Simulation summary

According to r2SCAN, niobium monoboride in P63/mmc has a net magnetic moment μ of 0.00 μB per atom. According to r²SCAN+rVV10, Cs2CaScBr6 in R3m has a ρ_calc of 4.03 g/cc, an energy relative to competing phases of 10 meV/atom and a cohesive energy (E_coh) of 3.78 eV per atom. At the r2SCAN level, ordered Sr0.5Ca0.5SiN2 in C2 shows a formation enthalpy of -1.37 eV per atom. According to r2SCAN, BaTiN2 in Cmce has a formation enthalpy of -1.50 eV per atom. At the r²SCAN+rVV10 level, RbAlSb2 in Cc shows an atomic volume of 35.3 A^3/atom. At the r²SCAN+rVV10 level, CrSbTe in P21/c shows a formation enthalpy of -0.18 eV per atom. According to r²SCAN+rVV10, Na2AgHgCl6 in P21/c has a spin polarisation of the current along its most favourable direction of 0.0 %, a maximal altermagnetic spin-splitting energy of 0.00 eV, a mean altermagnetic spin-splitting energy ⟨ΔE⟩ of 0.000 eV and an E(lowest non-altermagnetic order) − E(lowest altermagnetic order) of -6.5 meV per magnetic atom. At the r²SCAN+rVV10 level, Tl2Hg3S4 in C2 shows a formation enthalpy of -0.28 eV per atom. According to r2SCAN, CsZn4SbAs2 in R-3m has a ρ_calc of 5.54 g/cc, a cohesive energy (E_coh) of 2.17 eV per atom and a N(EF) of 0.032 per eV per atom. According to r2SCAN, Co2IO6 in P-31c has a net magnetic moment μ of 0.00 μB per atom. According to r2SCAN, NaRa2IO6 in R-3m has a net magnetic moment μ of 0.00 μB per atom. According to r2SCAN, cobalt(II,III) oxide in P63mc has a maximum on-site magnetic moment of 2.35 μ_B, a Js of 0.00 T and a ferromagnetic stabilization energy relative to the lowest competing magnetic order of -14 meV per magnetic atom. Experiment gives Co3O4 (normal spinel, Fd-3m) an ordered moment of 3.02 μB (for Co). According to PBE, Na7Au in Fm-3m has a net magnetic moment μ of 0.00 μB per atom. According to r2SCAN, LaIr2B2 in Fddd has a ρ_calc of 11.80 g/cc, an energy relative to competing phases of -67 meV/atom, a cohesive energy (E_coh) of 6.96 eV per atom and a N(EF) of 0.41 per eV per atom. According to r2SCAN, Cs2HgSn in P3121 has an atomic volume of 49.0 A^3/atom. According to HSE06, Cs2AuSb in Cmcm has a calculated band gap Eg of 1.71 eV. According to r²SCAN+U, KFeWO5 in P321 has a calculated band gap Eg of 2.49 eV. According to r2SCAN, Cs2TlF5 in Cmcm has an atomic volume of 24.7 A^3/atom. At the PBE level, PrAu2Si2 in I4/mmm shows a ρ_calc of 10.07 g/cc, an energy relative to competing phases of -70 meV/atom and a N(EF) of 0.26 per eV per atom. According to r2SCAN, Cs3CuO3 in P-62m has a net magnetic moment μ of 0.00 μB per atom. According to r2SCAN, EuTl2 in P63/mmc has a G-modulus of 23 GPa and a Young's modulus E of 57 GPa. At the r2SCAN level, CrBrCl in Pmn21 shows a calculated minimum vertical gap between the valence and conduction bands of 1.26 eV. At the r2SCAN level, Ca2SiB7 in Cmmm shows an atomic volume of 12.3 A^3/atom. According to r2SCAN, NaAlTiO4 in P21/m (no spin) has a G-modulus of 49 GPa and a Young's modulus E of 126 GPa.